Relaxed structures from a DFT study of P on La's site in La2O3 (Ia-3)

They can include metastable forms and reference structures, such as a clean host or a free molecule. Learned potentials proposed many of the starting structures, and made any amorphous part.

A periodic cell (La63O96P, charge +1, atomic moments summing to 0.3 μB), relaxed in r2SCAN:
160
Lattice="-11.3787 -11.3787 0 -11.3787 0 -11.3787 0 -11.3787 -11.3787" pbc="T T T"
O -12.303 -12.406 -22.338
O -15.847 -15.42 -21.31
O -18.538 -18.237 -21.181
La -13.85 -11.219 -19.96
La -14.536 -17.031 -19.905
La -17.07 -14.19 -19.6
La -11.405 -8.488 -19.605
O -18.526 -15.887 -18.655
O -12.507 -12.93 -18.725
O -15.571 -12.493 -18.708
O -9.927 -10.243 -18.697
O -18.257 -21.185 -18.562
O -15.89 -18.626 -18.532
O -21.174 -18.498 -18.202
O -15.481 -15.584 -18.247
O -13.014 -9.946 -18.181
La -17.065 -17.054 -17.078
La -11.383 -17.068 -17.055
La -19.919 -14.536 -17.056
La -14.207 -13.856 -17.143
La -11.369 -11.37 -17.091
La -5.725 -11.396 -17.076
La -8.557 -8.854 -17.079
La -14.234 -19.581 -17.042
O -15.548 -21.298 -15.97
O -18.667 -18.529 -15.938
O -12.966 -15.58 -15.95
O -9.799 -12.844 -15.923
O -15.527 -9.915 -15.881
O -15.883 -12.98 -15.656
O -12.509 -18.63 -15.595
O -18.244 -15.493 -15.619
O -12.844 -12.524 -15.55
O -10.25 -9.786 -15.629
O -12.566 -7.269 -15.579
O -15.605 -18.22 -15.485
O -21.322 -15.888 -15.457
O -9.927 -15.911 -15.473
O -7.194 -10.221 -15.516
La -17.094 -19.929 -14.574
La -11.398 -14.208 -14.564
La -19.593 -17.091 -14.254
La -13.895 -17.031 -14.229
La -14.552 -11.375 -14.241
La -8.884 -11.376 -14.23
La -3.228 -11.365 -14.239
La -13.918 -5.72 -14.213
La -17.027 -14.24 -13.955
La -11.476 -19.909 -13.895
La -5.723 -14.223 -13.892
La -11.39 -8.534 -13.891
O -13.161 -21.25 -13.357
O -15.599 -15.899 -12.976
O -18.598 -12.645 -12.994
O -7.19 -12.559 -12.991
O -12.851 -10.21 -12.97
O -9.892 -18.309 -12.892
O -10.252 -12.944 -12.851
O -4.685 -9.841 -12.861
O -6.888 -7.287 -12.865
O -9.938 -6.819 -12.946
O -12.547 -15.448 -12.843
O -15.883 -9.795 -12.839
O -12.547 -4.126 -12.834
O -18.611 -15.654 -12.574
O -15.522 -12.83 -12.569
O -12.974 -18.447 -12.526
O -7.282 -15.597 -12.528
O -21.753 -12.997 -12.528
O -4.117 -12.85 -12.495
O -9.814 -9.906 -12.548
O -12.954 -7.139 -12.505
La -14.224 -3.146 -11.467
La -11.39 -17.071 -11.364
La -5.689 -17.026 -11.352
La -14.244 -14.543 -11.369
La -19.718 -14.041 -11.382
La -8.574 -13.893 -11.38
La -11.404 -11.38 -11.375
La -5.745 -11.38 -11.384
La -17.111 -11.32 -11.438
La -14.226 -8.861 -11.368
La -2.858 -8.872 -11.444
La -8.549 -8.21 -11.382
La -11.374 -5.699 -11.379
La -5.656 -5.75 -11.408
P -10.869 -0.637 -11.388
La -8.483 -19.568 -11.33
O -9.815 -15.589 -10.199
O -12.996 -12.833 -10.204
O -18.647 -9.896 -10.164
O -7.328 -9.917 -10.2
O -4.146 -7.176 -10.241
O -15.466 -7.118 -10.198
O -9.741 -4.205 -10.188
O -9.97 -1.006 -10.138
O -10.199 -18.624 -9.888
O -15.947 -15.505 -9.928
O -18.27 -12.976 -9.925
O -6.911 -12.982 -9.908
O -12.556 -9.792 -9.9
O -10.242 -7.259 -9.906
O -12.868 -15.905 -9.786
O -9.956 -12.528 -9.792
O -4.282 -10.283 -9.81
O -15.629 -10.212 -9.811
O -7.162 -6.856 -9.805
O -12.805 -4.346 -9.765
O -1.48 -9.451 -9.705
La -11.406 -14.217 -8.85
La -5.703 -8.56 -8.874
La -17.038 -8.516 -8.852
La -11.282 -2.888 -8.85
La -8.873 -17.039 -8.519
La -13.918 -11.377 -8.523
La -8.245 -11.386 -8.524
La -19.562 -11.318 -8.531
La -8.838 -5.738 -8.513
La -3.188 -5.733 -8.545
La -11.396 -8.548 -8.187
La -5.696 -2.876 -8.202
O -15.631 -12.562 -7.286
O -12.839 -6.832 -7.281
O -7.166 -4.549 -7.251
O -9.95 -10.237 -7.221
O -6.883 -9.784 -7.154
O -1.482 -6.823 -7.226
O -10.231 -4.078 -7.181
O -10.228 -15.462 -7.128
O -12.561 -12.952 -7.129
O -4.547 -7.303 -7.144
O -4.124 -4.256 -6.854
O -7.321 -1.47 -6.889
O -7.28 -12.841 -6.845
O -12.972 -9.913 -6.82
O -9.797 -7.162 -6.837
La -14.262 -13.911 -5.695
La -5.676 -11.368 -5.73
La -8.557 -8.89 -5.664
La -2.879 -8.209 -5.658
La -5.704 -5.725 -5.666
La -0.015 -5.691 -5.68
La -8.524 -3.183 -5.666
La -11.419 -11.383 -5.641
O -7.3 -7.19 -4.497
O -1.595 -4.219 -4.491
O -9.81 -12.849 -4.408
O -4.594 -1.618 -4.257
O -7.203 -10.338 -4.152
O -6.865 -4.132 -4.207
O -12.874 -12.586 -4.097
O -10.214 -9.841 -4.128
O -4.262 -6.86 -4.061
La -11.452 -14.257 -3.184
La -5.779 -8.587 -3.112
La -8.822 -11.358 -2.832
La -8.224 -5.717 -2.811
O -4.181 -4.475 -1.537
O -6.809 -7.188 -1.412
O -10.541 -10.612 -0.509

A periodic cell (La31O48P, charge +2), relaxed in r2SCAN with forces of up to 0.22 eV/Å left:
80
Lattice="0 0 -11.3787 0 11.3787 0 11.3787 0 0" pbc="T T T"
La 5.721 11.369 -11.357
P 0.015 0.629 -11.282
La 8.516 2.538 -11.296
La 2.883 3.224 -11.295
O 0.598 10.774 -10.591
O 4.15 1.501 -10.202
O 10.675 1.508 -10.185
O 7.308 4.204 -10.232
O 1.523 7.303 -10.233
O 1.191 4.2 -9.907
O 6.803 7.232 -9.929
O 4.441 9.873 -9.894
O 7.22 1.224 -9.764
O 4.213 4.54 -9.795
O 9.948 6.785 -9.807
O 9.308 9.637 -9.837
La 11.211 8.58 -8.953
La 5.713 2.892 -8.832
La 3.256 0.11 -8.467
La 8.21 5.704 -8.523
La 2.496 5.793 -8.537
La 8.814 11.32 -8.454
La 0.096 2.9 -8.162
La 5.703 8.554 -8.219
O 9.938 4.522 -7.287
O 4.236 6.888 -7.29
O 1.513 1.182 -7.245
O 4.535 1.569 -7.151
O 1.105 7.324 -7.204
O 7.153 10.242 -7.204
O 6.866 4.119 -7.149
O 10.273 9.812 -7.096
O 9.866 1.51 -6.918
O 1.613 4.238 -6.853
O 7.281 7.178 -6.863
O 4.126 9.96 -6.866
La 0.013 0.013 -5.687
La 8.553 3.161 -5.708
La 5.703 5.711 -5.69
La 11.374 5.726 -5.714
La 2.833 8.228 -5.729
La 8.555 8.851 -5.67
La 2.879 2.533 -5.617
La 5.711 11.369 -5.625
O 1.642 9.984 -4.611
O 7.342 1.431 -4.487
O 4.143 4.227 -4.516
O 9.768 7.121 -4.541
O 10.256 4.061 -4.204
O 1.473 6.829 -4.154
O 4.518 7.288 -4.241
O 6.912 9.809 -4.17
O 4.242 1.153 -4.073
O 1.195 1.599 -4.086
O 7.165 4.506 -4.121
O 9.943 10.253 -4.089
La 5.735 2.838 -3.159
La 0.018 8.515 -3.18
La 3.18 5.694 -2.879
La 8.851 5.679 -2.866
La 2.511 11.279 -2.861
La 8.242 11.276 -2.817
La 0.005 2.903 -2.517
La 5.693 8.526 -2.537
O 1.51 9.492 -1.769
O 1.466 4.431 -1.63
O 7.12 6.818 -1.628
O 4.302 10.293 -1.574
O 4.527 4.072 -1.452
O 10.221 7.229 -1.481
O 7.044 1.606 -1.432
O 9.8 4.119 -1.173
O 4.096 7.157 -1.156
O 7.249 9.902 -1.17
O 10.313 0.53 -1.035
O 1.188 1.416 -0.594
La 2.861 8.854 -0.11
La 0.011 5.723 -0.013
La 5.691 5.687 -0.015
La 8.488 8.188 -0.013

A periodic cell (La31O48P, charge +2), relaxed in HSE06:
80
Lattice="0 0 -11.3787 0 11.3787 0 11.3787 0 0" pbc="T T T"
La 0.02 5.675 -11.374
La 3.048 8.71 -11.373
La 2.871 3.214 -11.257
O 10.511 10.446 -11
O 4.096 1.456 -10.222
O 7.254 4.221 -10.227
O 1.643 7.188 -10.167
O 1.451 10.378 -10.156
O 6.877 7.283 -9.951
O 1.195 4.16 -9.867
O 4.479 9.746 -9.892
O 7.12 1.091 -9.808
O 4.21 4.5 -9.816
O 9.952 7.033 -9.768
O 9.9 1.953 -9.654
La 5.733 2.829 -8.875
La 0.094 8.492 -8.852
La 3.21 0.058 -8.514
La 8.93 0.182 -8.532
La 2.553 5.685 -8.477
La 8.221 5.679 -8.538
La 11.371 2.885 -8.188
La 5.721 8.536 -8.194
O 1.47 1.122 -7.255
O 10.268 9.859 -7.325
O 7.19 10.256 -7.305
O 4.502 1.568 -7.177
O 6.874 4.097 -7.165
O 9.929 4.572 -7.236
O 4.248 6.861 -7.245
O 1.169 7.337 -7.166
O 7.295 7.146 -6.875
O 4.083 9.916 -6.861
O 9.796 1.44 -6.753
O 1.617 4.255 -6.795
La 8.547 8.89 -5.764
La 0.006 0.009 -5.673
La 2.846 2.502 -5.667
La 0.009 5.699 -5.68
La 5.711 5.671 -5.688
La 5.699 11.361 -5.707
La 8.524 3.185 -5.65
La 2.89 8.193 -5.649
O 7.211 1.461 -4.561
O 4.113 4.191 -4.519
O 9.82 7.188 -4.519
O 1.635 9.909 -4.385
O 6.848 9.743 -4.292
O 10.244 4.139 -4.208
O 4.53 7.225 -4.218
O 9.93 10.185 -4.171
O 4.173 1.097 -4.071
O 1.2 1.542 -4.119
O 7.159 4.525 -4.082
O 1.455 6.858 -4.067
La 5.686 2.811 -3.165
La 11.31 8.495 -3.196
La 8.192 0.016 -2.867
La 8.873 5.69 -2.851
La 2.528 11.345 -2.866
La 3.176 5.618 -2.846
La 5.721 8.51 -2.571
La 11.26 2.86 -2.534
O 9.612 1.515 -1.958
O 7.218 6.887 -1.553
O 4.173 10.129 -1.615
O 6.72 1.508 -1.469
O 1.484 4.417 -1.5
O 10.229 7.271 -1.466
O 4.5 4.063 -1.431
O 4.164 7.087 -1.194
O 1.047 9.777 -1.171
O 9.816 4.319 -1.115
O 7.275 9.889 -1.143
O 0.981 0.783 -0.548
La 8.523 8.195 -0.093
La 8.555 2.498 -0.043
La 5.743 5.637 -0.014
P 0.574 10.77 -0.032
La 5.7 11.373 -0.008

A periodic cell (La31O48P), relaxed in HSE06:
80
Lattice="0 0 -11.3787 0 11.3787 0 11.3787 0 0" pbc="T T T"
La 0.02 5.683 -11.376
La 2.859 3.165 -11.303
La 8.518 8.207 -11.35
O 1.461 10.593 -10.304
O 4.131 1.458 -10.196
O 7.248 4.204 -10.246
O 1.594 7.258 -10.205
O 1.2 4.14 -9.894
O 6.822 7.222 -9.915
O 4.475 9.74 -9.904
O 9.489 9.672 -9.886
O 7.107 1.104 -9.822
O 4.199 4.498 -9.816
O 9.972 6.787 -9.752
O 9.924 1.922 -9.685
La 5.724 2.823 -8.892
La 11.281 8.56 -8.919
La 8.895 0.057 -8.566
La 3.197 0.049 -8.543
La 8.213 5.639 -8.541
La 2.503 5.721 -8.524
La 11.355 2.858 -8.19
La 5.729 8.526 -8.194
O 1.484 1.126 -7.275
O 4.241 6.852 -7.275
O 7.169 10.233 -7.261
O 4.507 1.556 -7.196
O 6.867 4.077 -7.152
O 9.919 4.55 -7.217
O 1.154 7.311 -7.167
O 10.329 9.818 -7.113
O 7.305 7.141 -6.859
O 4.085 9.913 -6.87
O 1.62 4.272 -6.817
O 9.862 1.475 -6.718
La 0.007 0.012 -5.662
La 2.858 2.523 -5.707
La 0.008 5.719 -5.695
La 5.709 5.68 -5.699
La 2.857 8.186 -5.685
La 8.566 8.886 -5.721
La 5.713 11.365 -5.718
La 8.56 3.175 -5.65
O 7.238 1.458 -4.562
O 4.125 4.209 -4.535
O 9.825 7.196 -4.492
O 1.644 9.899 -4.44
O 6.849 9.754 -4.277
O 1.254 1.585 -4.159
O 10.262 4.149 -4.203
O 4.526 7.233 -4.238
O 4.24 1.155 -4.129
O 7.175 4.536 -4.093
O 1.459 6.857 -4.069
O 9.932 10.193 -4.103
La 5.712 2.83 -3.181
La 11.346 8.534 -3.168
La 8.197 0.009 -2.859
La 3.176 5.636 -2.853
La 2.615 11.36 -2.923
La 8.885 5.706 -2.824
La 11.319 2.858 -2.55
La 5.731 8.497 -2.556
O 9.653 1.514 -1.96
O 7.148 6.815 -1.598
O 4.237 10.14 -1.632
O 6.734 1.514 -1.477
O 4.502 4.058 -1.454
O 1.505 4.429 -1.535
O 10.264 7.309 -1.444
O 1.171 9.954 -1.332
O 4.109 7.11 -1.187
O 7.271 9.879 -1.17
O 9.828 4.309 -1.129
O 1.571 1.006 -0.839
P 0.68 11.132 -0.258
La 8.573 2.49 -0.038
La 5.71 5.643 -0.014
La 2.973 8.794 -0.026
La 5.72 11.36 -0.012

A periodic cell (La31O48P, charge +1, net moment 1 μB), relaxed in HSE06:
80
Lattice="0 0 -11.3787 0 11.3787 0 11.3787 0 0" pbc="T T T"
La 0.031 5.668 -11.367
La 3.038 8.718 -11.377
La 2.921 3.199 -11.334
O 10.464 10.34 -10.95
O 4.102 1.484 -10.159
O 7.283 4.234 -10.22
O 1.654 7.18 -10.162
O 1.414 10.351 -10.129
O 1.19 4.142 -9.877
O 6.906 7.313 -9.94
O 4.468 9.761 -9.907
O 7.11 1.096 -9.825
O 4.247 4.511 -9.815
O 9.954 7.028 -9.758
O 9.901 1.928 -9.663
La 5.743 2.833 -8.871
La 0.093 8.477 -8.837
La 3.204 0.065 -8.517
La 8.915 0.171 -8.541
La 2.561 5.663 -8.497
La 8.232 5.681 -8.531
La 11.367 2.879 -8.203
La 5.713 8.533 -8.206
O 1.459 1.123 -7.269
O 4.249 6.848 -7.25
O 10.253 9.838 -7.327
O 7.19 10.233 -7.327
O 4.503 1.574 -7.18
O 9.933 4.573 -7.23
O 1.174 7.315 -7.16
O 6.884 4.098 -7.147
O 7.29 7.142 -6.869
O 4.086 9.911 -6.878
O 9.772 1.433 -6.762
O 1.618 4.245 -6.809
La 8.545 8.884 -5.763
La 2.835 2.489 -5.671
La 0.021 5.681 -5.671
La 5.713 5.663 -5.675
La 2.883 8.202 -5.651
La 0.011 11.374 -5.669
La 5.705 11.364 -5.727
La 8.52 3.175 -5.627
O 7.197 1.464 -4.556
O 4.103 4.186 -4.524
O 9.822 7.174 -4.525
O 1.597 9.898 -4.423
O 6.849 9.742 -4.302
O 4.171 1.034 -4.172
O 1.165 1.532 -4.166
O 10.263 4.127 -4.19
O 4.536 7.233 -4.22
O 9.918 10.179 -4.17
O 7.158 4.528 -4.07
O 1.464 6.86 -4.075
La 11.32 8.5 -3.209
La 5.608 2.775 -3.131
La 8.19 0.027 -2.878
La 2.569 0.017 -2.845
La 3.192 5.637 -2.839
La 8.883 5.68 -2.837
La 5.73 8.52 -2.566
La 11.315 2.844 -2.517
O 9.628 1.522 -1.984
O 7.236 6.906 -1.554
O 4.162 10.105 -1.636
O 6.759 1.53 -1.475
O 1.499 4.492 -1.494
O 10.233 7.273 -1.466
O 4.574 4.177 -1.431
O 4.176 7.117 -1.185
O 7.264 9.91 -1.154
O 9.836 4.307 -1.111
O 1.012 9.748 -1.144
O 0.844 0.748 -0.495
La 5.638 0.051 -0.054
La 8.542 8.223 -0.097
La 8.563 2.499 -0.05
La 5.763 5.668 -0.002
P 0.517 10.723 0

A periodic cell (La31O48P, charge +2), relaxed in DD-RSH-CAM:
80
Lattice="0 0 -11.3787 0 11.3787 0 11.3787 0 0" pbc="T T T"
La 3.066 8.708 -11.367
La 2.879 3.233 -11.252
O 10.558 10.409 -11.016
O 4.103 1.469 -10.213
O 7.25 4.229 -10.221
O 1.649 7.188 -10.162
O 1.468 10.352 -10.175
O 1.197 4.169 -9.863
O 6.877 7.277 -9.95
O 4.485 9.749 -9.89
O 7.116 1.097 -9.804
O 4.213 4.505 -9.816
O 9.953 7.032 -9.776
O 9.885 1.96 -9.634
La 5.739 2.832 -8.876
La 0.087 8.485 -8.862
La 3.217 0.064 -8.513
La 8.918 0.197 -8.503
La 2.546 5.691 -8.477
La 8.216 5.685 -8.532
La 11.372 2.894 -8.184
La 5.716 8.538 -8.189
O 1.47 1.13 -7.255
O 10.26 9.863 -7.329
O 7.178 10.256 -7.287
O 4.501 1.568 -7.176
O 6.874 4.107 -7.161
O 9.927 4.574 -7.231
O 4.244 6.862 -7.24
O 1.163 7.33 -7.173
O 7.286 7.149 -6.872
O 4.087 9.918 -6.86
O 1.617 4.261 -6.795
O 9.798 1.45 -6.744
La 8.539 8.901 -5.758
La 0.006 0.01 -5.678
La 2.843 2.499 -5.665
La 0.007 5.696 -5.678
La 5.703 5.674 -5.684
La 2.885 8.191 -5.654
La 5.692 11.361 -5.7
La 8.518 3.194 -5.649
O 7.204 1.463 -4.559
O 4.111 4.193 -4.512
O 9.818 7.184 -4.518
O 1.63 9.907 -4.386
O 6.842 9.749 -4.289
O 10.235 4.144 -4.205
O 4.525 7.229 -4.219
O 9.93 10.184 -4.18
O 4.168 1.101 -4.071
O 1.197 1.538 -4.121
O 7.156 4.526 -4.087
O 1.454 6.858 -4.079
La 5.684 2.811 -3.166
La 11.305 8.489 -3.205
La 8.191 0.021 -2.865
La 2.525 11.332 -2.877
La 3.179 5.625 -2.845
La 8.872 5.689 -2.849
La 5.717 8.517 -2.569
La 11.254 2.865 -2.543
O 9.6 1.537 -1.964
O 7.213 6.889 -1.556
O 4.178 10.123 -1.615
O 6.72 1.506 -1.47
O 1.483 4.416 -1.499
O 10.222 7.262 -1.477
O 4.502 4.077 -1.43
O 4.172 7.089 -1.194
O 1.076 9.743 -1.167
O 9.82 4.323 -1.118
O 7.273 9.89 -1.146
O 0.996 0.721 -0.567
La 8.518 8.184 -0.105
La 5.703 0.002 -0.007
La 8.559 2.501 -0.033
La 5.746 5.641 -0.016
La 0.025 5.676 -0.004
P 0.605 10.726 -0.045

A periodic cell (La31O48P), relaxed in DD-RSH-CAM with forces of up to 0.14 eV/Å left:
80
Lattice="0 0 -11.3787 0 11.3787 0 11.3787 0 0" pbc="T T T"
La 0.02 5.681 -11.374
La 2.864 3.183 -11.295
La 8.509 8.207 -11.347
O 1.496 10.595 -10.335
O 4.142 1.468 -10.194
O 7.24 4.207 -10.243
O 1.595 7.262 -10.199
O 1.203 4.15 -9.886
O 6.818 7.217 -9.918
O 4.479 9.742 -9.905
O 9.47 9.653 -9.868
O 7.1 1.101 -9.828
O 4.205 4.501 -9.819
O 9.963 6.776 -9.76
O 9.905 1.934 -9.667
La 5.73 2.821 -8.894
La 11.257 8.534 -8.912
La 8.89 0.051 -8.571
La 3.212 0.061 -8.54
La 8.201 5.64 -8.541
La 2.502 5.724 -8.516
La 11.345 2.859 -8.184
La 5.728 8.525 -8.193
O 1.488 1.135 -7.273
O 4.245 6.854 -7.266
O 7.163 10.231 -7.255
O 4.509 1.558 -7.192
O 6.866 4.085 -7.151
O 9.913 4.551 -7.212
O 1.157 7.299 -7.158
O 10.324 9.816 -7.104
O 7.293 7.138 -6.857
O 4.097 9.915 -6.871
O 1.613 4.272 -6.814
O 9.865 1.476 -6.714
La 0.005 0.012 -5.669
La 2.86 2.524 -5.703
La 8.553 3.176 -5.655
La 0.004 5.72 -5.695
La 5.706 5.673 -5.693
La 2.86 8.189 -5.686
La 8.559 8.891 -5.719
La 5.719 11.367 -5.718
O 7.233 1.459 -4.559
O 4.125 4.209 -4.526
O 9.822 7.195 -4.488
O 1.64 9.896 -4.436
O 6.847 9.759 -4.274
O 1.256 1.587 -4.156
O 10.25 4.155 -4.205
O 4.524 7.227 -4.24
O 4.244 1.157 -4.134
O 7.174 4.533 -4.097
O 1.458 6.858 -4.077
O 9.929 10.192 -4.108
La 5.713 2.83 -3.182
La 11.337 8.528 -3.179
La 8.194 0.016 -2.855
La 2.626 11.352 -2.943
La 3.177 5.638 -2.849
La 8.88 5.708 -2.82
La 11.293 2.867 -2.564
La 5.73 8.495 -2.558
O 9.633 1.538 -1.971
O 7.146 6.821 -1.599
O 4.243 10.13 -1.639
O 6.728 1.51 -1.476
O 4.5 4.064 -1.455
O 1.495 4.419 -1.537
O 10.259 7.309 -1.443
O 1.208 9.952 -1.329
O 4.118 7.106 -1.188
O 7.265 9.877 -1.175
O 9.827 4.323 -1.129
O 1.606 0.975 -0.853
P 0.733 11.119 -0.275
La 8.577 2.496 -0.03
La 5.716 5.64 -0.021
La 2.995 8.787 -0.021
La 5.722 11.361 -0.017

A periodic cell (La31O48P, charge +1, net moment 1 μB), relaxed in DD-RSH-CAM:
80
Lattice="0 0 -11.3787 0 11.3787 0 11.3787 0 0" pbc="T T T"
La 0.04 5.67 -11.375
La 3.054 8.71 -11.369
La 2.932 3.222 -11.327
O 10.499 10.287 -10.957
O 7.278 4.239 -10.217
O 1.659 7.177 -10.153
O 4.113 1.495 -10.149
O 1.419 10.317 -10.144
O 1.192 4.151 -9.872
O 6.906 7.31 -9.94
O 4.47 9.765 -9.905
O 7.107 1.107 -9.823
O 4.253 4.519 -9.817
O 9.955 7.024 -9.763
O 9.886 1.935 -9.647
La 5.744 2.838 -8.872
La 0.085 8.468 -8.845
La 3.21 0.07 -8.52
La 8.907 0.186 -8.515
La 2.559 5.668 -8.493
La 8.226 5.688 -8.528
La 11.368 2.887 -8.201
La 5.712 8.537 -8.203
O 1.459 1.128 -7.269
O 10.246 9.844 -7.331
O 7.182 10.236 -7.311
O 4.5 1.571 -7.18
O 9.931 4.573 -7.227
O 4.248 6.855 -7.247
O 1.17 7.311 -7.164
O 6.884 4.108 -7.146
O 7.285 7.147 -6.868
O 4.09 9.914 -6.88
O 9.773 1.44 -6.754
O 1.614 4.251 -6.809
La 8.539 8.896 -5.758
La 2.833 2.49 -5.675
La 0.019 5.682 -5.673
La 5.709 5.668 -5.674
La 2.88 8.2 -5.657
La 0.011 11.377 -5.667
La 5.698 11.366 -5.721
La 8.513 3.184 -5.626
O 7.191 1.466 -4.552
O 4.105 4.187 -4.52
O 9.823 7.175 -4.522
O 1.59 9.895 -4.426
O 6.847 9.752 -4.3
O 4.165 1.036 -4.174
O 1.167 1.529 -4.169
O 10.256 4.134 -4.192
O 4.531 7.237 -4.223
O 9.918 10.178 -4.175
O 7.157 4.531 -4.076
O 1.463 6.861 -4.086
La 11.316 8.495 -3.216
La 5.606 2.775 -3.134
La 2.574 0.002 -2.856
La 8.189 0.034 -2.873
La 3.198 5.641 -2.843
La 8.883 5.68 -2.837
La 5.728 8.527 -2.566
La 11.303 2.85 -2.53
O 9.618 1.542 -1.989
O 7.236 6.912 -1.555
O 4.166 10.098 -1.634
O 6.759 1.53 -1.473
O 1.5 4.492 -1.493
O 10.225 7.265 -1.476
O 4.577 4.189 -1.432
O 4.184 7.117 -1.188
O 7.265 9.909 -1.158
O 9.84 4.313 -1.114
O 1.032 9.712 -1.133
O 0.837 0.682 -0.499
La 5.643 0.058 -0.052
La 8.54 8.215 -0.103
La 8.568 2.504 -0.045
La 5.768 5.671 -0.007
P 0.533 10.673 -0.004

A periodic cell (La31O48P, charge +1, net moment 1 μB), relaxed in DD-RSH-CAM:
80
Lattice="0 0 -11.3787 0 11.3787 0 11.3787 0 0" pbc="T T T"
La 8.491 8.199 -11.367
La 8.528 2.527 -11.306
La 2.882 3.215 -11.318
O 1.102 10.97 -10.499
O 7.244 4.189 -10.26
O 4.113 1.475 -10.226
O 1.531 7.332 -10.246
O 4.352 9.761 -9.956
O 1.198 4.173 -9.918
O 6.805 7.227 -9.931
O 9.446 9.648 -9.889
O 7.066 1.113 -9.84
O 4.201 4.521 -9.824
O 9.938 6.752 -9.771
O 9.833 1.99 -9.617
La 5.696 2.836 -8.886
La 11.192 8.512 -8.906
La 8.875 0.043 -8.568
La 3.159 0.102 -8.544
La 8.19 5.623 -8.515
La 2.483 5.757 -8.542
La 11.341 2.874 -8.188
La 5.688 8.526 -8.225
O 1.465 1.157 -7.268
O 4.23 6.866 -7.287
O 7.139 10.214 -7.281
O 4.466 1.554 -7.239
O 6.845 4.074 -7.157
O 9.909 4.551 -7.19
O 1.14 7.308 -7.183
O 10.268 9.819 -7.107
O 7.271 7.144 -6.885
O 4.064 9.937 -6.908
O 9.846 1.472 -6.759
O 1.627 4.298 -6.849
La 5.705 0.003 -5.772
La 2.85 2.561 -5.731
La 0.013 5.719 -5.698
La 5.708 5.675 -5.711
La 2.839 8.198 -5.715
La 8.537 8.87 -5.742
La 11.32 0.049 -5.645
La 8.601 3.134 -5.608
O 7.188 1.431 -4.578
O 4.14 4.22 -4.532
O 9.806 7.178 -4.498
O 1.61 9.9 -4.472
O 6.858 9.818 -4.251
O 4.261 1.186 -4.186
O 1.277 1.632 -4.168
O 10.341 4.17 -4.165
O 4.521 7.246 -4.247
O 7.189 4.518 -4.105
O 1.463 6.878 -4.088
O 9.883 10.148 -4.111
La 5.734 2.841 -3.199
La 11.306 8.518 -3.208
La 2.667 11.366 -3.056
La 3.179 5.654 -2.88
La 8.156 11.328 -2.934
La 8.887 5.671 -2.833
La 11.373 2.849 -2.572
La 5.71 8.491 -2.557
O 4.203 10.152 -1.66
O 1.48 4.424 -1.592
O 7.129 6.806 -1.613
O 6.884 1.491 -1.501
O 4.517 4.084 -1.463
O 10.247 7.266 -1.459
O 1.06 10.146 -1.417
O 9.849 4.167 -1.167
O 4.064 7.164 -1.172
O 7.23 9.872 -1.192
O 1.674 1.135 -1.039
O 10.703 0.509 -0.834
P 0.711 0.011 -0.534
La 2.906 8.845 -0.086
La 0.001 5.666 -0.011
La 5.692 5.674 -0.018
La 5.708 11.373 -0.037

A periodic cell (La31O48P, charge +1, atomic moments summing to 0.3 μB), relaxed in r2SCAN with forces of up to 0.11 eV/Å left:
80
Lattice="0 0 -11.3787 0 11.3787 0 11.3787 0 0" pbc="T T T"
La 8.504 8.206 -11.372
La 8.539 2.504 -11.33
La 2.87 3.192 -11.325
O 1.013 10.966 -10.448
O 7.257 4.185 -10.269
O 1.546 7.319 -10.258
O 4.097 1.453 -10.238
O 4.341 9.748 -9.958
O 1.202 4.164 -9.92
O 6.808 7.226 -9.936
O 9.466 9.68 -9.921
O 7.073 1.103 -9.836
O 4.206 4.52 -9.818
O 9.952 6.772 -9.767
O 9.866 1.985 -9.634
La 5.7 2.828 -8.881
La 11.226 8.56 -8.919
La 3.131 0.083 -8.554
La 8.88 0.052 -8.563
La 8.215 5.622 -8.528
La 2.502 5.762 -8.549
La 11.364 2.874 -8.196
La 5.699 8.533 -8.244
O 1.468 1.146 -7.26
O 4.239 6.869 -7.294
O 7.145 10.218 -7.291
O 4.465 1.548 -7.243
O 6.857 4.057 -7.156
O 9.921 4.554 -7.202
O 1.147 7.339 -7.195
O 10.284 9.823 -7.113
O 1.64 4.304 -6.85
O 7.286 7.143 -6.887
O 4.059 9.94 -6.909
O 9.849 1.471 -6.76
La 5.71 0.003 -5.764
La 2.859 2.568 -5.731
La 0.011 5.731 -5.706
La 5.717 5.673 -5.715
La 2.846 8.214 -5.71
La 8.544 8.865 -5.745
La 11.335 0.05 -5.636
La 8.608 3.129 -5.608
O 7.21 1.428 -4.572
O 4.144 4.218 -4.537
O 9.801 7.184 -4.503
O 1.62 9.909 -4.462
O 4.528 7.25 -4.252
O 4.263 1.185 -4.177
O 1.27 1.633 -4.159
O 10.351 4.171 -4.173
O 6.872 9.814 -4.246
O 7.192 4.526 -4.103
O 1.463 6.88 -4.082
O 9.902 10.162 -4.097
La 5.745 2.839 -3.187
La 11.321 8.523 -3.191
La 2.663 0.004 -3.029
La 3.164 5.646 -2.885
La 8.197 11.339 -2.909
La 8.887 5.671 -2.837
La 11.351 2.828 -2.56
La 5.714 8.496 -2.57
O 4.192 10.162 -1.653
O 1.472 4.417 -1.601
O 7.132 6.809 -1.621
O 6.879 1.491 -1.499
O 4.511 4.066 -1.465
O 10.26 7.269 -1.455
O 0.996 10.135 -1.4
O 9.839 4.166 -1.164
O 4.057 7.154 -1.176
O 7.237 9.876 -1.193
O 1.609 1.149 -1.003
O 10.604 0.512 -0.841
P 0.628 0.009 -0.505
La 2.883 8.834 -0.103
La 0.003 5.664 -0.009
La 5.697 5.665 -0.024
La 5.705 11.358 -0.03
